Simulation summary

As measured, unstrained SnSe2 (P-3m1) has a volume of 25.74 Å³/atom (diffraction). r²SCAN+D3(BJ)-ATM predicts that 1T-SnSe2 (P-3m1) (+2.25% uniaxial strain along [1-100]) has an average volume per atom of 27 Å³ per atom.

MACE-MPA-0+D3(BJ) (machine-learned potential) gives ordered CaSi0.5Ge1.5O5 (P-1, triclinic) an average volume per atom of 11 Å³ per atom.

HSE06 predicts that ordered Mg0.5Zn0.5Y2ScN (I4/mmm, tetragonal) has an average volume per atom of 21 Å³ per atom.

PBEsol gives CsAuF6 (R-3m) (-1% biaxial strain in the (0001) plane) an average volume per atom of 18 Å³ per atom.

r2SCAN predicts that LiNaMoS4 (I-4) has an average volume per atom of 29 Å³ per atom.

vdW-DF gives YFI2 (P63/mmc, hexagonal) ((11-20) plane strained biaxially by -1.5%) an average volume per atom of 29 Å³ per atom.

GFN1-xTB (tight binding) gives GaAl2P3 (P3m1, trigonal) (+2% uniaxial deformation along [0001]) an average volume per atom of 22 Å³ per atom.

PBEsol gives Mn2CoMoO6 (R3) an average volume per atom of 9 Å³ per atom.